According to r²SCAN, BaBrHSe (space group No. 186) has a mean electron mass of 0.77 m_e.
According to WC, F₆MnTc (space group No. 225) (spins alternating (111) planes) has a largest spin moment on one atom of 4.438 μB.
According to r²SCAN+rVV10, TlI-type SSn (-1.6% uniaxial strain along [010]) has an onset of strong absorption (10 per μm) of 1.403 eV, a reflectance at 589 nm of 49.99 %, a refractive index at 589 nm of 5.175, an extinction coefficient at 589 nm of 1.806, a refractive index at 193 nm of 1.260 and an extinction coefficient at 193 nm of 2.146. In experiments on unstrained SSn (orthorhombic), the refractive index is 3.6 (single crystal, infrared, extrapolated to zero wavelength, excluding lattice and free-carrier parts, infrared reflection).
According to PET-MAD-S 1.6 (machine-learned potential), B₆La (space group No. 221) has a bulk modulus of 126 GPa. Measurements on B6La (Pm-3m) find a bulk modulus of 170 GPa (single crystal, 200 K, ultrasonic).
At the HSE12s level, Hf2PdN (space group Cmcm) (+1% uniaxial strain along [100]) shows a density of states within about 0.2 eV of the Fermi level of 0.525 states/eV per atom.
At the LDA level, Ge₂LuOs₂ (space group No. 139) shows a lowest optical phonon at the zone centre (negative if imaginary) of 76.03 cm⁻¹.
According to PBEsol, CdSn2Te3 (space group I4/mmm) has a density of states within about 0.2 eV of the Fermi level of 0.201 states/eV per atom.
According to GFN1-xTB (tight binding), fcc Rh (+1.2% uniaxial strain along [111]) has a volume of 14 Å³/atom. As measured, unstrained Rh (Fm-3m) has a volume of 13.75 Å³/atom (diffraction).
At the mBJ level, Cd₄PbSe₅ (space group No. 44) shows a computed smallest direct gap of 2.326 eV.
At the PBEsol level, AgBaPTe₄ (space group No. 82) (remark: doubtful: it relaxed to a cell whose proportions differ from the given one's by over 8%) shows an onset of strong absorption (10 per μm) of 0.899 eV, a reflectance at 589 nm of 33.81 %, a refractive index at 589 nm of 3.599, an extinction coefficient at 589 nm of 0.773, a refractive index at 193 nm of 1.431 and an extinction coefficient at 193 nm of 1.787.
At the r²SCAN level, AuRh₈ (space group No. 139) (-3% biaxial strain in the (001) plane) (remark: doubtful) shows an energy relative to the unstrained cell of 35.27 meV/atom.
According to PET-MAD-S 1.6 (machine-learned potential), Pt₃TiZn₂ (space group No. 123) has an energy of formation of -0.8 eV/atom.
At the PBEsol level, Ba₃CaGe₂O₈ (space group No. 164) shows an energy of formation of -2.5 eV/atom.
According to r²SCAN, Co4Pt4Ni (space group I4/mmm) has a net moment of 1.1 μB/atom.
According to SevenNet-l3i5+D3(BJ) (machine-learned potential), C7H3F2N (space group P21/m) has a volume of 11 Å³/atom. Experimentally, it has a volume of 11.80 Å³/atom (172 K, diffraction).
According to PBEsol, Cu2GeSe3 (space group Cc) (-0.5% uniaxial strain along [100]) has a lattice constant a of 6.724 Å, a lattice constant b of 11.79 Å, a lattice constant c of 6.804 Å, a density of 5.691 g/cm³, a mean distance to the nearest neighbour of 2.375 Å and a shortest distance from Se to its first shell of neighbours of 2.370 Å. When Cu2GeSe3 (Cc) is measured, a = 6.77, b = 11.862, c = 6.771 Å (single crystal, 293 K, single-crystal X-ray diffraction, on the paper's own axes). When unstrained Cu2GeSe3 (Imm2) is measured, the density is 5.65 g/cm³.